Simulation summary

Formula; lab value; Method; Lattice constant a [Å]
B20 rhenium monosilicide; a = 4.775 Å (diffraction); HSEsol; 4.731